{"formula": "ordered Mg0.5Zn0.5Ti", "sg": "#99", "xc": "r²SCAN", "V/N [A^3/atom]": 17}
{"formula": "MnRhPtAl", "sg": "#216", "xc": "PET-OMat-S (machine-learned potential)", "V/N [A^3/atom]": 14}
{"formula": "Rb2LiIrCl6", "sg": "#87", "xc": "HSE06", "V/N [A^3/atom]": 25}
{"formula": "LiFeO3", "sg": "R-3", "xc": "HSE06", "V/N [A^3/atom]": 9}
{"formula": "NaPbIrH6", "sg": "#156", "xc": "PBEsol", "V/N [A^3/atom]": 11}
{"formula": "La4SnSe3", "sg": "#139", "case": "-0.8% uniaxial strain along [100]", "xc": "r²SCAN", "V/N [A^3/atom]": 30}
{"formula": "TiCu", "sg": "#51", "measured": "TiCu (P4/mmm): volume = 14.08 Å³/atom (diffraction)", "xc": "LDA", "remark": "doubtful: it relaxed to a cell whose proportions differ from the given one's by over 8%", "V/N [A^3/atom]": 13}
{"formula": "Mg6HgSe3Te4", "sg": "R3m", "xc": "r²SCAN", "V/N [A^3/atom]": 31}
{"formula": "TiZrGe", "sg": "P4/nmm", "xc": "PET-OMat-S (machine-learned potential)", "V/N [A^3/atom]": 19}
{"formula": "ordered Si0.25Ge0.75", "sg": "#63", "xc": "PBEsol", "V/N [A^3/atom]": 22}
{"formula": "HfAsBi", "sg": "#129", "xc": "r²SCAN", "V/N [A^3/atom]": 24}
{"formula": "Zn5S4Te", "sg": "P3m1", "xc": "r²SCAN", "V/N [A^3/atom]": 21}